First-principles data

When cubic perovskite RbPbCl3 [Pm-3m] is calculated with r2SCAN, the energy relative to the R-3c structure is 35.06 meV/atom.
When C18H12ClN3O3 [P-1] is calculated with rVV10, the lowest optical phonon at the zone centre (negative if imaginary) is 22.47 cm⁻¹.
We ran HSE06 on α-MnSO4 (+4.5% [010]/[100] shear strain) and found that its largest spin moment on one atom is 4.237 μB. Experiment gives MnSO4 (Cmcm) an ordered moment of 4.8 μB (for Mn, at 4.2 K, by neutron diffraction, on a polycrystal).
When YbPt5 [Cm] (-2% biaxial strain in the (001) plane) is calculated with SevenNet-l3i5 (machine-learned potential) (remark: doubtful: the cells may differ in a second way, such as a distortion that only some of them made, so their differences needn't come from the stated change), the energy relative to the unstrained cell is -9.235 meV/atom and the mean in-plane stress, positive in tension is -5.923 GPa.
When NbHfS4 [P-3m1] is calculated with rVV10, the energy of formation is -1.39 eV per atom.
When SnW5 [Cmmm] is calculated with r2SCAN, the density is 17.35 g/cm³, the mean distance to the nearest neighbour is 2.742 Å, the lattice constant a is 4.497 Å, the lattice constant b is 13.59 Å, the lattice constant c is 3.251 Å and the mean distance from the W site to its first shell of neighbours is 2.935 Å.
When Al2CuPtTi2 [P-6m2] is calculated with optB86b-vdW, the density of states within about 0.2 eV of the Fermi level is 0.872 states/eV per atom.
When Pt2Cu3Al5 [P4/mmm] (+3.6% uniaxial strain along [110], other dimensions held) is calculated with HSE06, the density of states within about 0.2 eV of the Fermi level is 0.211 states/eV per atom.
When Ta3WTi2C6 [P-3m1] is calculated with HSE06, the density of states within about 0.4 eV of the Fermi level is 0.257 states/eV per atom, the shear modulus (Hill average) is 228.4 GPa, the Young's modulus (Hill average) is 557.4 GPa, the elastic constant C11 is 632.4 GPa, the elastic constant C12 is 173.3 GPa and the elastic constant C13 is 192.6 GPa.
When Ru8Ge [I4/mmm] is calculated with PBEsol, the volume is 13.5 Å³ per atom.
When MnMo3Se8 [R-3m] is calculated with r2SCAN+rVV10, the density of states within about 0.4 eV of the Fermi level is 0.561 states/eV per atom, the spin polarisation near the Fermi level is 3.74 % and the largest spin moment on one atom is 3.555 μB.
We ran HSE06 on Ge2Te [Cmcm] (at the lattice parameters of Si2Te) and found that its calculated band gap is 0.00 eV.
When MgCd6ZnS8 [P-42m] (at 1 GPa) is calculated with GW (G0W0 from r2SCAN), the calculated band gap is 2.69 eV.
We ran PBEsol on TlHgKCl6 [P312] and found that its shear modulus (Hill average) is 4.53 GPa, its Young's modulus (Hill average) is 12.39 GPa, its elastic constant C11 is 31.94 GPa, its elastic constant C12 is 20.86 GPa and its elastic constant C13 is 10.64 GPa.
We ran HSE06 on PdAg3PtNb [C2/m] and found that its calculated band gap is 0.00 eV.
We ran SevenNet-0+D3(BJ) (machine-learned potential) on CdSbI [P21/m] (remark: doubtful) and found that its lowest optical phonon at the zone centre (negative if imaginary) is 19.36 cm⁻¹.
When Ga3Co4Cr [P4/mmm] (under 4 GPa) is calculated with HISS, the density of states within about 0.2 eV of the Fermi level is 0.279 states/eV per atom, the spin polarisation near the Fermi level is -15.04 % and the largest spin moment on one atom is 2.342 μB.
We ran r2SCAN on LuLa5Sb6 [C2/m] and found that its calculated band gap is 0.00 eV.
When MoCrV2 [P4/mmm] (at the lattice parameters of V2CrMn) is calculated with PET-OMat-S (machine-learned potential), the shear modulus (Hill average) is 78.21 GPa, the Young's modulus (Hill average) is 218.1 GPa, the elastic constant C11 is 439.8 GPa, the elastic constant C12 is 328.3 GPa, the elastic constant C13 is 257.4 GPa and the elastic constant C33 is 534.4 GPa.
When AlTaK2O6 [P4/mmm] (P4/mmm atomic arrangement with 67% mixed pairs) is calculated with RPA@r2SCAN, the energy relative to the Fm-3m order is 11.30 meV/atom.
We ran rev-vdW-DF2 on MoS2 [P-6m2] and found that its calculated band gap is 0.94 eV.
When C6H6N4O2 [P-1] (at 6 GPa) is calculated with HSE06+D3, the calculated band gap is 3.67 eV.
When ScRhSnAl4 [P4/mmm] is calculated with HSE06, the calculated band gap is 0.00 eV.
When Fe3Se2 [Cmcm] is calculated with PBEsol (remark: doubtful), the density is 8.149 g/cm³ and the lattice constant b is 11.41 Å.